Calculated properties

At the SevenNet-l3i5 (machine-learned potential) level, MgIn2GeO6 (R3) shows a shear modulus (Hill average) of 72.06 GPa, a Young's modulus (Hill average) of 185.2 GPa, an elastic constant C11 of 278.1 GPa, an elastic constant C12 of 124.5 GPa, an elastic constant C13 of 76.42 GPa and an elastic constant C33 of 206.6 GPa.
According to PBE, Li2GeS3 (Cc) (+3.38% shear strain between [001] and [010]) (remark: doubtful) has a mean electron effective mass of 0.63 m_e.
According to MACE-MPA-0 (machine-learned potential), Na2AgSn (P6_3/mmc) (same cell size and shape as Na2MgSn) (remark: without LO-TO splitting) has a highest zone-center phonon frequency of 162 cm-1.
At the PBE level, Li6CSe (P-6m2) shows a density of states within about 0.2 eV of the Fermi level of 0.105 states/eV per atom, a shear modulus (Hill average) of 19.11 GPa, a Young's modulus (Hill average) of 48.53 GPa, an elastic constant C11 of 65.19 GPa, an elastic constant C12 of 38.19 GPa and an elastic constant C13 of 5.48 GPa.
According to PET-OMat-S (machine-learned potential), TaZr2C2Si (P3m1) has a formation energy of -0.79 eV/atom.
According to LDA, WMoS2Te2 (P3m1) (remark: doubtful: the gap is so narrow that the bands may be crossed or inverted) has a calculated smallest direct gap of 1.249 eV.
According to LDA, Mn4Ni3Pd (Im-3m) has a volume of 11.7 Å³/atom.
According to PET-MAD-S 1.6 (machine-learned potential), Sr2NF (R-3m) has a volume of 19.1 Å³/atom.
According to LDA, Ca2SiO4 (P6_3mc) has a calculated smallest direct gap of 3.122 eV.
According to PBE, Al2PAs (R3m) (+3% strain along the [0001] axis, no transverse cell relaxation) (remark: without LO-TO splitting) has a highest zone-center phonon frequency of 390 cm-1.
According to PET-OMAD-S+D3(BJ) (machine-learned potential), SnNCl (P3m1) (-1% axial strain in the [1-100] direction) has an energy relative to the unstrained cell of 0.579 meV/atom and a uniaxial stress, positive in tension of -1.249 GPa.
According to PBE, TiSiO4 (P2/c) (under 8 GPa) (remark: doubtful) has a hole mass (harmonic mean over directions) of 1.606 m_e.
According to PBE0@PBE, Ge3Si (R3m) has a calculated band gap of 1.50 eV.
According to LDA, Pb2TiSnO6 (P4/mmm) has a density of 9.005 g/cm³, a mean distance to the nearest neighbour of 2.121 Å, a lattice constant a of 5.599 Å, a lattice constant c of 3.982 Å and a mean distance from the Pb site to its 12 nearest neighbours of 2.805 Å.
At the LDA level, MoCrC2Se2 (P2/m) shows a formation energy of 0.57 eV/atom.
At the PBEsol level, CdCu2O3 (P3m1) ((0001) biaxial strain, ε = -0.8%) shows a density of states within about 0.4 eV of the Fermi level of 0.777 states/eV per atom, a spin polarisation near the Fermi level of -6.52 %, a largest spin moment on one atom of 0.143 μB, an energy relative to the unstrained cell of 0.994 meV/atom and a mean in-plane stress, positive in tension of -1.330 GPa.
At the LDA level, Al3P2N (Cmc2_1) (remark: doubtful: it includes the strain energy of another functional's geometry) shows a formation energy of -0.88 eV/atom.
At the PBEsol level, CoNiSi4 (R-3m) (+1.5% axial strain in the [11-20] direction) (remark: doubtful: it includes the strain energy of another functional's geometry) shows an energy relative to the unstrained cell of 4.493 meV/atom.
According to HSE06, SrBiO2Cl (Cmcm) has a calculated band gap of 4.54 eV. Experiment gives it a band gap of 3.5 eV (powder).
At the PBEsol level, Pb6Hg2S3Se5 (Pm) shows a hole mass (harmonic mean over directions) of 0.252 m_e.
According to SevenNet-0+D3(BJ) (machine-learned potential), SrLa2ZrO6 (P2_1/c) has a shear modulus (Hill average) of 45.14 GPa and a Young's modulus (Hill average) of 116.9 GPa.
According to PBEsol, MgZn3S4 (Pm) (+2.4% uniaxial strain along [010], other dimensions held) has an energy relative to the unstrained cell of 3.639 meV/atom and a uniaxial stress, positive in tension of 2.582 GPa.
At the HSE06@PBE level, SiGeO4 (Cmmm) ((001) biaxial strain, ε = -1.5%) shows a calculated band gap of 5.28 eV.
According to LDA, TiZrSe4 (P-3m1) has a formation energy of -1.24 eV/atom.